Q: What does PBEsol give for Co5Ga (Cmmm)?
A: The longitudinal sound velocity vl (polycrystalline) is 5.911 km s⁻¹, the transverse acoustic velocity vT in polycrystalline form is 3.004 km s⁻¹ and the Debye characteristic temperature from elastic data is 453.5 K.

Task: estimate the r2SCAN result for Ba2SrMoO6 (Fm-3m).
Answer: formation energy from the elements -2.89 eV atom⁻¹

Task: estimate the LDA result for MnCoIrSn (Pmmm).
Answer: formation energy from the elements 0.03 eV atom⁻¹

Q: What does SG4 give for Cd2HgSe3 (Cm)?
A: The calculated bandgap energy is 0.00 eV.

When GeTe (Fm-3m) at ambient pressure is measured, the volume is 27.16 Å³/atom (diffraction).
Task: estimate the r2SCAN result for alpha-germanium(II) telluride (at 1.5 GPa).
Answer: average volume per atom 26.8 Å3/atom

Measurements on ZnSe (F-43m) find a formation enthalpy of -159.1 kJ/mol (298 K).
Task: estimate the SevenNet-l3i5 (machine-learned potential) result for zinc monoselenide (ZnSe) (I4/m).
Answer: formation energy from the elements -0.58 eV atom⁻¹

Q: What does rVV10 give for ZnN6 (P21/c) (-0.75% uniaxial strain along [010]) (remark: without LO-TO splitting)?
A: The highest Γ-point phonon frequency is 2181 cm⁻¹.

Task: estimate the HISS result for In4Ga3N7 (R3m).
Answer: calculated bandgap energy 1.74 eV